Calculated properties

HSE06 run on Sr2Pd3Ge (space group R-3m) finished: elastic stiffness coefficient c33 = 144.6 GPa, elastic stiffness coefficient c44 = 11.52 GPa, isotropic Poisson ratio (VRH) = 0.364, longitudinal sound speed in the polycrystalline material = 3.774 km s⁻¹, v_t (polycrystal) = 1.746 km s⁻¹, Debye temperature (elastic) = 213.8 K
MACE-MPA-0 (machine-learned potential) run on tetragonal Sc-Rh-Au compound Sc2RhAu (space group #123) finished: ΔH_f = -0.90 eV atom⁻¹
PBEsol run on Rb2Au2HfS4 (space group C222) finished: bulk elastic modulus = 32 GPa
HSE06 run on hexagonal V2CIn (space group #194) finished: calculated band gap E_g = 0.00 eV
PBEsol run on chalcopyrite zinc tin phosphide (space group #122) finished: lattice parameter along the a axis = 5.623 Å, c-axis lattice parameter = 11.28 Å, density = 4.581 g/cm^3, ⟨d_NN⟩ = 2.401 Å, min. Sn–1NN distance = 2.518 Å, first-shell Sn bond distance (max.) = 2.518 Å; vs expt.: a = 5.65, c = 11.3 Å (chalcopyrite, 298 K), density 4.53 g/cm³ (chalcopyrite, from lattice constants)
MACE-MPA-0 (machine-learned potential) run on chalcopyrite ZnGeP2 (space group I-42d) finished: cell volume per atom = 20.6 Å³ per atom; vs expt.: volume 20.05 Å³/atom (diffraction)
HISS run on trigonal Pb3SeTe2 (space group #164) finished: calculated band gap E_g = 1.11 eV
r2SCAN+rVV10 run on tetragonal barium gold oxide (Ba5Au2O8) (space group #139) finished: ΔH_f = -2.19 eV atom⁻¹
HSE12 run on monoclinic zinc platinum silicide (ZnPt2Si2) (space group #12) finished: cell volume per atom = 15.9 Å³ per atom
r2SCAN+SOC run on orthorhombic Mg-Cd-Sc-Zn compound Mg2CdSc6Zn3 (space group #65) (remark: doubtful: it includes the strain energy of another functional's geometry) finished: ΔH_f = -0.29 eV atom⁻¹
HSE12s run on rhombohedral potassium nitrate (KNO3) (space group #160) finished: calculated band gap E_g = 5.64 eV
HISS run on rhombohedral Sr-Ni-Au-Cd compound SrNiAuCd (space group #160) finished: lowest ω_opt(Γ) (< 0 if imaginary) = 68.96 1/cm
LDA run on orthorhombic Cu2CdSiS2Se2 (space group #42), P = 0.5 GPa finished: cell volume per atom = 19.5 Å³ per atom
LDA run on monoclinic niobium antimonide (NbSb4) (space group #15) finished: calculated band gap E_g = 0.00 eV
PBEsol run on orthorhombic CuSi2P3 (space group #44), P = 6 GPa (remark: without LO-TO splitting) finished: highest phonon wavenumber at q = 0 (without LO–TO splitting) = 551 1/cm
r2SCAN run on trigonal potassium silver tin fluoride (KAgSnF6) (space group #149) finished: m_e* = 0.65 m_e
HSEsol run on Na3MnH6 (space group R-3), -2.4% biaxial strain in the (11-20) plane finished: lowest ω_opt(Γ) (< 0 if imaginary) = 92.69 1/cm
HISS run on orthorhombic Ag-Pd-Sn compound AgPdSn (space group #38), fixed AgInSn cell finished: mean density of states in a window of roughly ±0.2 eV centred on E_F = 0.335 states/eV per atom, average band velocity magnitude at E_F = 8.889 10⁵ m/s
HSE06 run on rhombohedral CdZn3S3Se (space group #160) finished: m_e* = 0.18 m_e
r2SCAN+D3(BJ)-ATM run on NaLi2SbBr6 (space group R-3), on the lattice of NaLi2AsBr6 finished: calculated band gap E_g = 3.36 eV
r2SCAN run on Pb3SSe2 (space group C2/m) finished: highest Γ-point phonon frequency of the simulation cell = 202.4 1/cm
AM05 run on FeB-type HfSi (space group Pnma) finished: cell volume per atom = 16.6 Å³ per atom; vs expt.: volume 16.97 Å³/atom (diffraction)
HSE06 run on trigonal strontium hexafluoroplumbate (SrPbF6) (space group #149) finished: calculated E_g^dir = 5.977 eV
r2SCAN run on rhombohedral scandium potassium selenide (ScKSe2) (space group #160) finished: calculated E_g^dir = 2.148 eV